At the vdW-DF-C09 level, SrCuGa [P6<sub>3</sub>/mmc] shows a calculated band gap of 0.00 eV.
At the WC level, InAlSe2 [I-42d] (at 0.5 GPa) shows a calculated band gap of 1.28 eV.
At the HSE level, BaLuTe<sub>2</sub>F [P4/mmm] shows a calculated band gap of 1.61 eV.
According to WC, Cd3SnS3Te [Amm2] (on the lattice of Pb3SnS3Te) has a calculated band gap of 0.00 eV.
In experiments on SiO2 (quartz, P3121), the band gap is 9.3 eV (single crystal, 298 K, indirect). At the PBEsol0 level, SiO<sub>2</sub> [P2<sub>1</sub>/c] shows a calculated band gap of 8.21 eV.
In the lab, HgS (α (cinnabar), P3121) shows a band gap of 2.03 eV (298 K, direct). At the HSEsol level, rock-salt HgS [Fm-3m] shows a calculated band gap of 0.00 eV.
As measured, PbSb2O6 (P-31m) has an optical gap of 3.54 eV (taking the edge as indirect, at an unstated temperature, by diffuse reflectance, on a powder). At the r²SCAN level, PbSb<sub>2</sub>O<sub>6</sub> [P-31m] (under an applied pressure of 2.5 GPa) shows a calculated band gap of 2.49 eV.
At the GGA-PBEsol level, Cd<sub>6</sub>S<sub>4</sub>SeTe [Cm] shows a calculated band gap of 0.27 eV.
According to HSE, CoNb [Pm-3m] has a calculated band gap of 0.00 eV.
At the HSE level, SrZn<sub>2</sub>Sn<sub>2</sub> [P2<sub>1</sub>/m] shows a calculated band gap of 0.00 eV.
At the LDA level, Mn<sub>2</sub>GeCl<sub>6</sub> [C2/m] (lattice fixed to that of Mn<sub>2</sub>GeBr<sub>6</sub>) shows a calculated band gap of 2.01 eV.
According to HSE, ordered In<sub>0.75</sub>Ga<sub>0.25</sub>Te<sub>0.5</sub>S<sub>0.5</sub> [F222] has a calculated band gap of 0.41 eV.
According to DD-RSH-CAM, LiSb<sub>3</sub>O<sub>4</sub>Br<sub>2</sub> [Amm2] has a calculated band gap of 2.96 eV.
When unstrained CaMoO4 (tetragonal scheelite, I41/a) is measured, the band gap is 4.5 eV (single crystal, optical absorption). At the ωB97X level, scheelite-type CaMoO<sub>4</sub> (+4.5% [110]/[001] shear strain) shows a calculated band gap of 10.20 eV.
According to LDA, BeTiIrAl [F-43m] has a calculated band gap of 0.71 eV.
According to HSE, Cs<sub>2</sub>NiTe<sub>2</sub> [C2/m] has a calculated band gap of 1.49 eV.